DFT results

Rb2LiTeH (space group P4/mmm, no. 123) by mTASK => hole mass (harmonic mean over directions) 0.766 m_e
PbGe4SSe4 (space group R3m, no. 160) by r²SCAN => energy of formation -0.26 eV/atom
Li2O (space group Fm-3m) by evGW0@r2SCAN => calculated band gap 7.83 eV; vs observed: band gap = 8.0 eV (single crystal)
beta-V2O5 (space group P21/m), +2.4% biaxial strain in the (001) plane by optB88-vdW => calculated band gap 1.24 eV; vs observed: unstrained V2O5 (Pmmn): band gap = 2.23 eV
K2CrH5 (space group P4/mmm) by HISS (remark: not the ground state) => bulk modulus 22 GPa
NbGa (space group Cmcm, no. 63), -0.5% isotropic strain within the (010) plane by HSE06 => volume 16.3 Å³/atom
MgLaY (space group I4mm, no. 107), shear strain of +3.38% between the [110] and [001] directions by HSE12 => density of states within about 0.4 eV of the Fermi level 0.909 states/eV per atom, energy relative to the unstrained cell 3.734 meV/atom, shear stress 1.136 GPa
HfIr2Zn (space group Fm-3m, no. 225) by r²SCAN => calculated band gap 0.00 eV
TlGeGaF6 (space group P3) by DSH => calculated smallest direct gap 7.966 eV
Hf2S (space group P6_3/mmc, no. 194), +2.4% [11-20] uniaxial strain by HSE03 => lowest optical phonon at the zone centre (negative if imaginary) 79.76 cm⁻¹
TiMo2Co (space group Imm2, no. 44) by HSEsol => volume 14.3 Å³/atom
InYO2 (space group P6_3/mmc, no. 194) by HSE06 => density of states within about 0.2 eV of the Fermi level 0.125 states/eV per atom
BiAlSb2S6 (space group R3m, no. 160) by SevenNet-l3i5+D3(BJ) (machine-learned potential) (remark: without LO-TO splitting) => top optical phonon 390 cm-1
AgSbS2 (space group Pnma, no. 62) by DSH => calculated band gap 2.13 eV; vs observed: AgSbS2 (miargyrite, monoclinic, Cc): band gap = 1.72 eV (powder, diffuse reflectance spectroscopy)
BeZnSe2 (space group P3m1, no. 156), -4.5% [0001] uniaxial strain by PET-MAD-S 1.6 (machine-learned potential) => volume 19.5 Å³/atom
In2SnS (space group I-42d, no. 122), +1.5% isotropic strain within the (001) plane by SOGGA => volume 30.4 Å³/atom